Simulation summary

formula, space group, system, method, remark, result, lab value
P₂Te₄TiZr₃, -, two-dimensional (2D) nanosheet, LDA, -, work function φ 5.27 eV, -
InNi₂Sb(100) slab, "Pmn2₁, orthorhombic", 5.7 Å film, PBE, -, surface energy γ 1.06 J m-2, -
BaZnAsF, P4/nmm, "(100) surface, 8.4 Å film", PBEsol, -, surface energy γ 0.62 J m-2, -
AlAs₃In₄PSb, "P1, triclinic", -, PBEsol, -, alloy formation enthalpy from the I-4 parent compounds In₄AlP₄Sb and In₄AlAs₄Sb 0.899 meV per atom, -
BiSbTe3, R-3m, "sheet, 1 layer", r2SCAN+D4, doubtful, electron affinity 4.25 eV, -
α-quartz GeO₂, "P3₁21, trigonal", "bromine-for-oxygen substitution, 1 in 18", BLYP, doubtful: it includes the strain energy of another functional's geometry, substitution energy E_sub 3.65 eV, -
AlAs₃Ga₂(010) slab, "Cmc2₁, orthorhombic", 6.9 Å film, HSE06@PBE, -, computed energy gap 2.07 eV, -
Ga₄SSe₃, "Cm, monoclinic", "two-dimensional (2D) nanosheet, 2 layers", LDA, -, effective mass of electrons 0.15 m_e, -
WZ InP(10-10) slab, -, 3.6 Å film, HSE06@PBE, -, computed energy gap 2.33 eV, "InP (P63mc): band gap 1.42 eV (nanostructure, 300 K, photoluminescence)"
Pt₄S₃Se₄Te, "P3m1, trigonal", "bromine-for-selenium substitution (site 2 of 2), 1 in 12", PBE, doubtful: it includes the strain energy of another functional's geometry, substitution energy E_sub 0.25 eV, -
Tl, -, "(0001) film, about 14 Å thick, with Al for the outermost Tl", PBE, -, work function φ 3.99 eV, -
body-centered cubic Sr(110) slab, -, 13.2 Å film, LDA, -, computed energy gap 0.00 eV, "bulk Sr (phase not stated): band gap 0 eV (metallic, no gap)"